Within r2SCAN, Ru1 Sn1(201) surface in P2_13 is found to have a workfunction of 4.49 eV.

Within r2SCAN, Ga2 O1 Sc6 in Fm-3m is found to have a G of 43 GPa and an elastic modulus (E) of 111 GPa.

Al2 Fe3 Ga1 in Pmmm was studied in r2SCAN, where its crystallographic density D_x equals 6.38 g/cm³, its energy relative to competing phases equals 47 meV per atom, its E_coh equals 4.17 eV/atom and its density of states at the Fermi energy equals 0.22 per eV per atom.

Mn1 O3 Y1 in P6_3cm was studied in r2SCAN, where its atomic volume equals 12.3 Å3/atom. In the lab, it shows a volume of 12.52 Å³/atom (200 K, diffraction).

Within r2SCAN, Mn4 O8 Sr1 in C2/m is found to have an enthalpy of formation of -2.25 eV/atom.

Within r2SCAN, C6 Hf5 Ta1 in C2/m is found to have a crystallographic density D_x of 12.98 g/cm³, an energy relative to competing phases of -6 meV per atom, an E_coh of 8.17 eV/atom and a density of states at the Fermi energy of 0.15 per eV per atom.

S1 Sn3 Te2 in P-3m1 was studied in the RPA on the bulk modulus (on r²SCAN's orbitals), where its B_0 (RPA) equals 50 GPa.

Within r2SCAN, Ca3 N1 P1 in Pm-3m is found to have an atomic volume of 20.8 Å3/atom. When it is measured, the volume is 21.16 Å³/atom (diffraction).

Within r2SCAN, Cu3Au-type CrPt3 is found to have a bulk modulus B of 237 GPa.

Within r2SCAN, Cu6 P5 Sr2 in I4/mmm is found to have a crystallographic density D_x of 5.75 g/cm³, an energy relative to competing phases of 13 meV per atom, an E_coh of 3.91 eV/atom and a density of states at the Fermi energy of 0.19 per eV per atom.

Within r2SCAN, Rh2 Sn5 in C2/c is found to have an atomic volume of 21.5 Å3/atom.

Ag2CuNbTe4 in P-42m was studied in r²SCAN+rVV10, where its crystallographic density D_x equals 6.19 g/cm³, its energy relative to competing phases equals -1 meV per atom and its E_coh equals 3.69 eV/atom.

Bi2 Cl7 Li1 in P-1 was studied in a photovoltaic cell's simulation (drift-diffusion, with HSE06's gap and AMSET on r²SCAN's bands), where its η_cell under lamp irradiation equals 0 %.

elpasolite Cs2LiYBr6 was studied in r²SCAN+rVV10, where its enthalpy of formation equals -2.10 eV/atom.

Cs1 Mo6 Te7 in R-3 was studied in r2SCAN, where its enthalpy of formation equals -0.47 eV/atom.

Rh1 Zn1 in Pm-3m was studied in r2SCAN, where its atomic volume equals 13.3 Å3/atom.

The (331) surface of Ni7Pd in Fm-3m was studied in r2SCAN, where its γ_surf equals 2.21 J m-2.

B1 Ba1 K1 O3 in C2/m was studied in r²SCAN+rVV10, where its crystallographic density D_x equals 4.29 g/cm³, its energy relative to competing phases equals -13 meV per atom and its E_coh equals 5.74 eV/atom.

Bi1 F5 K2 in Pnma was studied in r²SCAN+rVV10, where its total magnetic moment per atom equals 0.00 Bohr magnetons per atom.

orthorhombic LaFeO3 in Pnma was studied in r²SCAN+U, where its crystallographic density D_x equals 6.60 g/cm³ and its energy relative to competing phases equals -80 meV per atom. Experimentally, it has a density of 6.631 g/cm³ (perovskite, from unit-cell volume).

Bi6 O12 W1 in R-3 was studied in G0W0 with spin-orbit coupling, where its calculated bandgap equals 3.00 eV.

ThPt in Cmcm was studied in the RPA on the volume (on r²SCAN's orbitals), where its RPA equilibrium volume equals 24.48 Å3/atom.

P2 Sr1 in Pna2_1 was studied in r2SCAN, where its total magnetic moment per atom equals 0.00 Bohr magnetons per atom.

Within r2SCAN, Ba1 Mn2 O11 Ru4 in C2/c is found to have a largest site-resolved magnetic moment of 3.52 μB, a saturation magnetisation μ_0M_s of 0.11 T and an energy gain of the FM state over the most stable alternative spin configuration of -108 meV per magnetic atom.

Co3 Fe5 in Im-3m was studied in r2SCAN, where its largest site-resolved magnetic moment equals 2.96 μB, its saturation magnetisation μ_0M_s equals 2.43 T, its modulus of the electron spin polarization P(E_F) equals 9 % and its energy gain of the FM state over the most stable alternative spin configuration equals 219 meV per magnetic atom.

berlinite (AlPO4) in P3_121 was studied in r2SCAN, where its calculated bandgap equals 6.53 eV. Experimentally, AlPO4 (phase not stated) has an optical gap of 8.1 eV.

Within r2SCAN, Zr9Re4O3 in P63/mmc is found to have a calculated bandgap of 0.00 eV.

Pd1 Si1 Ti1(112) surface in Pnma was studied in r2SCAN, where its workfunction equals 4.53 eV.

Sc2Sb in P4/nmm was studied in r2SCAN, where its enthalpy of formation equals -0.90 eV/atom.

Mg6GeO8 in Fm-3m was studied in G₀W₀@r²SCAN, where its calculated smallest vertical QP gap minus fundamental QP gap (G₀W₀ without e–h interaction) equals 0.00 eV.

As1 Ca1 Cu1(0001) surface in P6_3/mmc was studied in r²SCAN+rVV10, where its workfunction equals 1.99 eV.

rutile GeO2 in P4_2/mnm was studied in HSE06, where its total magnetic moment per atom equals 0.00 Bohr magnetons per atom.